First-principles data

[r2SCAN meta-GGA] CaGe4O9 [P321]: density-of-states mass of the electrons = 0.39 mₑ, density-of-states mass of the holes = 10.48 mₑ, electrons' least distance to the next band, among the states near their edge = 1.69 eV, electron mass in the lightest direction = 0.37 mₑ, electron mass in the heaviest direction = 0.41 mₑ, distance from the electrons' edge to the other spin's = 0.00 eV
[a calculation of effective masses (r2SCAN on HSE06's structure, without spin-orbit coupling)] 3C-carborundum [F-43m]: density-of-states mass of the electrons = 0.67 mₑ, density-of-states mass of the holes = 3.31 mₑ, mean hole mass = 0.66 mₑ, electrons' least distance to the next band, among the states near their edge = 3.10 eV, electron mass in the lightest direction = 0.30 mₑ, electron mass in the heaviest direction = 0.30 mₑ; vs observed: hole mass 0.45 m_e (3C), electron mass 0.31 m_e (zincblende)
[r2SCAN meta-GGA] cubic SrSnO3 [Pm-3m]: density-of-states mass of the electrons = 0.23 mₑ, density-of-states mass of the holes = 5.44 mₑ, electrons' least distance to the next band, among the states near their edge = 3.59 eV, electron mass in the lightest direction = 0.23 mₑ, electron mass in the heaviest direction = 0.23 mₑ, distance from the electrons' edge to the other spin's = 0.00 eV
[r2SCAN meta-GGA] CaWN3 [C2/m]: density-of-states mass of the electrons = 1.75 mₑ, density-of-states mass of the holes = 2.88 mₑ, electrons' least distance to the next band, among the states near their edge = 1.51 eV, electron mass in the lightest direction = 0.61 mₑ, electron mass in the heaviest direction = 8.50 mₑ, distance from the electrons' edge to the other spin's = 0.00 eV
[r2SCAN+rVV10, without spin-orbit coupling, at 300 K] BaIn4Te7 [Pmn2_1]: density-of-states mass of the electrons = 0.78 mₑ, density-of-states mass of the holes = 1.57 mₑ
[a calculation of effective masses (r2SCAN on HSE06's structure, without spin-orbit coupling)] RbCO2N4 [P-1]: density-of-states mass of the electrons = 25.30 mₑ, density-of-states mass of the holes = 12.30 mₑ, mean hole mass = 17.26 mₑ, electrons' least distance to the next band, among the states near their edge = 0.79 eV, electron mass in the lightest direction = 45.67 mₑ, distance from the electrons' edge to the other spin's = 0.00 eV
[a calculation of effective masses (r2SCAN on HSE06's structure, without spin-orbit coupling)] Bi6ZrO12 [P1]: density-of-states mass of the electrons = 2.78 mₑ, density-of-states mass of the holes = 3.05 mₑ, mean hole mass = 2.10 mₑ, electrons' least distance to the next band, among the states near their edge = 1.40 eV, electron mass in the lightest direction = 1.20 mₑ, electron mass in the heaviest direction = 3.51 mₑ
[a calculation of effective masses (r2SCAN on HSE06's structure, without spin-orbit coupling)] baddeleyite-type NbON [P21/c]: density-of-states mass of the electrons = 1.32 mₑ, density-of-states mass of the holes = 2.98 mₑ, mean hole mass = 1.44 mₑ, electrons' least distance to the next band, among the states near their edge = 0.32 eV, electron mass in the lightest direction = 1.09 mₑ, electron mass in the heaviest direction = 1.73 mₑ
[r2SCAN+rVV10] Sn2Sb2Te4S [P-3m1]: density-of-states mass of the electrons = 0.19 mₑ, density-of-states mass of the holes = 0.09 mₑ, electrons' least distance to the next band, among the states near their edge = 0.21 eV, electron mass in the lightest direction = 0.15 mₑ, electron mass in the heaviest direction = 0.25 mₑ, distance from the electrons' edge to the other spin's = 0.00 eV
[r2SCAN meta-GGA] Bi12OsO20 [I23]: density-of-states mass of the electrons = 3.27 mₑ, density-of-states mass of the holes = 7.61 mₑ, electrons' least distance to the next band, among the states near their edge = 0.00 eV, electron mass in the lightest direction = 1.14 mₑ, electron mass in the heaviest direction = 1.14 mₑ, distance from the electrons' edge to the other spin's = 0.00 eV
[a calculation of effective masses (r2SCAN on HSE06's structure, without spin-orbit coupling)] Ca7W4O19 [C2/m]: density-of-states mass of the electrons = 2.40 mₑ, density-of-states mass of the holes = 6.15 mₑ, mean hole mass = 6.74 mₑ, electrons' least distance to the next band, among the states near their edge = 0.03 eV, electron mass in the lightest direction = 0.49 mₑ, electron mass in the heaviest direction = 9.96 mₑ
[r2SCAN+rVV10] monoclinic hafnium molybdate [C2/c]: density-of-states mass of the electrons = 2.15 mₑ, density-of-states mass of the holes = 5.32 mₑ, electrons' least distance to the next band, among the states near their edge = 0.11 eV, electron mass in the lightest direction = 1.33 mₑ, electron mass in the heaviest direction = 3.26 mₑ, distance from the electrons' edge to the other spin's = 0.00 eV
[a calculation of effective masses (r2SCAN on HSE06+D3's structure, without spin-orbit coupling)] SnTe2 (tin ditelluride) [I-42d]: density-of-states mass of the electrons = 0.52 mₑ, density-of-states mass of the holes = 0.63 mₑ, mean hole mass = 0.48 mₑ, electrons' least distance to the next band, among the states near their edge = 0.00 eV, electron mass in the lightest direction = 0.28 mₑ, electron mass in the heaviest direction = 0.55 mₑ
[r2SCAN+rVV10] InAlO3 [P63/mmc]: density-of-states mass of the electrons = 0.29 mₑ, density-of-states mass of the holes = 6.21 mₑ, electrons' least distance to the next band, among the states near their edge = 1.47 eV, electron mass in the lightest direction = 0.29 mₑ, electron mass in the heaviest direction = 0.31 mₑ, distance from the electrons' edge to the other spin's = 0.00 eV
[r2SCAN meta-GGA] ordered Sc0.25Al0.75N [Cm]: density-of-states mass of the electrons = 0.34 mₑ, density-of-states mass of the holes = 7.68 mₑ, electrons' least distance to the next band, among the states near their edge = 0.60 eV, electron mass in the lightest direction = 0.32 mₑ, electron mass in the heaviest direction = 0.42 mₑ, distance from the electrons' edge to the other spin's = 0.00 eV
[r2SCAN+rVV10] calcite-type InBO3 [R-3c]: density-of-states mass of the electrons = 0.46 mₑ, density-of-states mass of the holes = 6.30 mₑ, electrons' least distance to the next band, among the states near their edge = 3.39 eV, electron mass in the lightest direction = 0.39 mₑ, electron mass in the heaviest direction = 0.64 mₑ, distance from the electrons' edge to the other spin's = 0.00 eV
[r2SCAN meta-GGA] Y3In5O12 [Ia-3d]: density-of-states mass of the electrons = 0.31 mₑ, density-of-states mass of the holes = 10.38 mₑ, electrons' least distance to the next band, among the states near their edge = 1.92 eV, electron mass in the lightest direction = 0.32 mₑ, electron mass in the heaviest direction = 0.32 mₑ, distance from the electrons' edge to the other spin's = 0.00 eV
[a calculation of effective masses (r2SCAN on HSE06's structure, without spin-orbit coupling)] zinc-blende CdSe [F-43m]: density-of-states mass of the electrons = 0.10 mₑ, density-of-states mass of the holes = 2.14 mₑ, mean hole mass = 0.78 mₑ, electron mass in the lightest direction = 0.10 mₑ, electron mass in the heaviest direction = 0.10 mₑ, distance from the electrons' edge to the other spin's = 0.00 eV; vs observed: CdSe (F-43m): electron mass 0.119 m_e (film, doped, 10.5 nm, 4.2 K, cyclotron resonance); CdSe (P63mc): hole mass 0.6 m_e
[r2SCAN meta-GGA] Pb2MgO5 [Cmcm]: density-of-states mass of the electrons = 0.22 mₑ, density-of-states mass of the holes = 3.23 mₑ, electrons' least distance to the next band, among the states near their edge = 1.84 eV, electron mass in the lightest direction = 0.20 mₑ, electron mass in the heaviest direction = 0.24 mₑ, distance from the electrons' edge to the other spin's = 0.00 eV
[r2SCAN+rVV10, without spin-orbit coupling, at 300 K] Ga2GeSe [I-42d]: density-of-states mass of the electrons = 0.06 mₑ, density-of-states mass of the holes = 2.29 mₑ
[r2SCAN meta-GGA] RuAs12O20 [I23]: density-of-states mass of the electrons = 11.00 mₑ, density-of-states mass of the holes = 5.22 mₑ, electrons' least distance to the next band, among the states near their edge = 0.00 eV, electron mass in the lightest direction = 5.56 mₑ, electron mass in the heaviest direction = 5.56 mₑ, distance from the electrons' edge to the other spin's = 0.00 eV
[r2SCAN+rVV10, without spin-orbit coupling, at 300 K] Ca3SnTe4 [R-3m]: density-of-states mass of the electrons = 1.18 mₑ, density-of-states mass of the holes = 0.60 mₑ
[r2SCAN meta-GGA] Be(OH)2 [P212121]: density-of-states mass of the electrons = 0.54 mₑ, density-of-states mass of the holes = 3.95 mₑ, electrons' least distance to the next band, among the states near their edge = 2.69 eV, electron mass in the lightest direction = 0.53 mₑ, electron mass in the heaviest direction = 0.55 mₑ, distance from the electrons' edge to the other spin's = 0.00 eV
[r2SCAN meta-GGA] ZnTe [F-43m]: density-of-states mass of the electrons = 0.12 mₑ, density-of-states mass of the holes = 1.57 mₑ, electrons' least distance to the next band, among the states near their edge = 2.89 eV, electron mass in the lightest direction = 0.12 mₑ, electron mass in the heaviest direction = 0.12 mₑ, distance from the electrons' edge to the other spin's = 0.00 eV; vs observed: electron mass 0.12 m_e (cubic (Td), single crystal)